compound & symmetry & case & theory & remark & result & lab value \\
\hline
HgTi(BO3)2 & R-3 & - & r2SCAN & - & ΔEf -2.4 eV per atom & - \\
beta-Cs3Sb2Cl9 & - & - & r²SCAN+rVV10 & without LO-TO splitting & top zone-centre optical mode 305 cm-1 & highest zone-centre phonon 315 cm⁻¹ (orthorhombic beta phase, single crystal, 300 K, Raman spectroscopy) \\
Ag4HgGe2S7(100) surface & Cc & - & r²SCAN+rVV10 & - & γ_surf 0.4 J/m2 & - \\
Ba2GdCu3O7 & Pmmm & - & r²SCAN+U & - & mass per unit volume 6.97 g/cm^3; energy relative to competing phases 9 meV per atom; density of states at the Fermi energy 0.29 per eV per atom & - \\
ZrS3 & P21/m & - & HSE06 & - & computed Eg 1.9 eV & optical gap 2.17 eV (monoclinic, single crystal, optical transmission) \\
Li6Co5(P2O7)4 & P-1 & - & r²SCAN+U & the magnetic order is undecided & net magnetization 0.1 μ_B/atom & - \\
Ti4BN2 & Cmcm & neutral vacant nitrogen site (VN), N-rich regime & r2SCAN & - & E_form 4.4 eV & - \\
L21 Co2ZrSn(111) surface & - & - & r2SCAN & - & γ_surf 2.2 J/m2 & - \\